DFT results

## NiAs-type iron monotelluride (112̄0), 6.0 Å slab
GGA-PBEsol results
vacuum work function: 4.53 eV
experiment: FeTe (P4/nmm): work function 4.43 eV (film, 10 layers, (001) face, UPS)

## hexagonal CoNi₃ (0001) (P6₃/mmc, #194), 6.0 Å slab
MACE-MPA-0 (machine-learned potential) results
surface formation energy: 2.08 J m⁻²

## rhombohedral KInS₂ (R3̄m, #166), neutral F interstitial (Fᵢ), 28-atom cell, chemical potentials of the pure elements
GGA-PBE results
formation energy: -1.14 eV

## niobium iron antimonide half-Heusler, neutral missing Fe atom (v_Fe), 24-atom cell, chemical potentials of the pure elements
GGA-PBEsol results
formation energy: 2.95 eV

## breithauptite (nickel monoantimonide)
PET-MAD-S 1.6 (machine-learned potential) results
V/N: 17.1 Å3/atom
experiment: volume 17.22 Å³/atom (diffraction)

## tetragonal LiAgF₂ (P4/mmm, #123)
r2SCAN+rVV10 results
remark: doubtful: it includes the strain energy of another functional's geometry
energy relative to the composition-weighted average of AgF and LiF in their Pm3̄m forms: 160.2 meV per atom

## monoclinic ordered BiSbSe₀.₇₅S₀.₇₅Te₁.₅ (Pm, #6)
PBE+D3(BJ) results
directionally averaged hole effective mass (harmonic mean): 0.195 m₀
energy relative to the composition-weighted average of Bi₂Sb₂S₃Te₃ and Bi₂Sb₂Se₃Te₃ in their R3m forms: 3.996 meV per atom

## cobalt distannide (CoSn₂), (101) film, ca. 8 Å thick, outermost tin exchanged for scandium
GGA-PBEsol results
theoretical band gap: 0.00 eV

## trigonal antimony(III) iodide (SbI₃) (P3̄1m, #162), neutral Li interstitial (Liᵢ), 24-atom cell, I-rich growth conditions
SevenNet-0+D3(BJ) (machine-learned potential) results
formation energy: -2.41 eV

## rhombohedral chromic fluoride (CrF₃) (R3̄c, #167), S dopant on a F site (S_F), 1 out of 24
GGA-PBE results
theoretical max. energy gap near EF: 0.880 eV
theoretical energy gap between occupied and unoccupied states: 0.880 eV

## monoclinic ordered AlP₀.₅As₀.₅ (Cm, #8)
GGA-PBE results
average distance between Al and its 4 nearest neighbours: 2.435 angstrom

## rhombohedral tungsten monocarbide (WC) (R3m, #160), neutral C interstitial (Cᵢ), supercell size: 28 atoms
rev-vdW-DF2 results
DOS near EF (about ±0.4 eV): 0.303 states/eV per atom

## cubic indium metal (In) (Im3̄m, #229), (1 1 1)-oriented surface, 7.7 Å slab
GGA-PBE results
average distance from each atom to its closest neighbor: 3.169 angstrom
slab thickness between the outermost nuclei: 6.338 angstrom
closest atom–atom distance: 3.169 angstrom

## monoclinic In₃Ga₃Sb₅As (Cm, #8)
DFT-LDA results
V/N: 29.7 Å3/atom

## cubic Sr2NiWO6 (Fm-3m)
r²SCAN results
ΔHf: -2.65 eV/atom

## FeB-type titanium monosilicide (1 0 0) (Pnma, #62), 13.1 Å slab
PET-OMAD-S (machine-learned potential) results
surface formation energy: 2.49 J m⁻²